Task: estimate the rVV10 result for monoclinic C$_{2}$H$_{4}$N$_{2}$Se$_{2}$ in P2$_{1}$/c.
Answer: computed band gap 1.51 eV

Task: estimate the AM05 result for zircon-type ScVO$_{4}$ in I4$_{1}$/amd (ε$_{biax}$ = +3% in the (001) plane, all other strains zero).
Answer: computed band gap 2.64 eV
In experiments on unstrained ScVO4 (I41/amd), the optical gap is 3.49 eV (77 K, lowest band of the luminescence excitation spectrum).

Q: What does HISS give for tetragonal InCrFCl$_{2}$ in P4/mmm (all spins aligned parallel) (remark: doubtful)?
A: The computed band gap is 2.01 eV.

Q: What does DFT-PBEsol give for BaSbO3 in C2/m (on the lattice of BaBiO3)?
A: The computed band gap is 0.63 eV.
Experiment gives unstrained BaSbO3 (breathing-distorted cubic perovskite, Fm-3m) a smallest direct gap of 2.54 eV (powder, 300 K, diffuse reflectance spectroscopy).

Q: What does r2SCAN-L give for tetragonal Sr-Zn-Al compound Sr$_{2}$Zn$_{3}$Al$_{5}$ in P$\bar{4}$m2 (ε$_{biax}$ = +3% in the (110) plane, all other strains zero)?
A: The computed band gap is 0.00 eV.

Q: What does DFT-HSE06 give for monoclinic V-Co compound V$_{3}$Co$_{2}$ in C2/c (lattice parameters set to Mn$_{3}$Co$_{2}$ values)?
A: The computed band gap is 0.00 eV.

Task: estimate the rev-vdW-DF2 result for trigonal HfPt$_{2}$Se$_{5}$Te in P3m1 (ε$_{biax}$ = +1.5% in the (0001) plane, all other strains zero).
Answer: computed band gap 0.00 eV

Task: estimate the DD-RSH-CAM result for Y2O3 in Pbca (on the lattice of In2O3).
Answer: computed band gap 7.82 eV
Experimentally, unstrained Y2O3 (Ia-3) has a band gap of 5.8 eV.

Q: What does evGW@r2SCAN give for monoclinic KTlO (potassium thallium oxide) in C2/m (uniaxially strained by +1.6% along [100])?
A: The computed band gap is 2.52 eV.

Task: estimate the DFT-PBEsol result for wurtzite-stannite MgCu$_{2}$SiSe$_{4}$.
Answer: computed band gap 0.87 eV

Task: estimate the DFT-r2SCAN result for trigonal AlSiO$_{3}$ in P$\bar{3}$1m (uniaxially strained by +2% along [1$\bar{1}$00]).
Answer: computed band gap 5.83 eV

Q: What does HISS+SOC give for ZrRuSi in P-62m?
A: The computed band gap is 0.00 eV.
In experiments on it, the band gap is 0 eV (Fe2P type, a metal, no gap).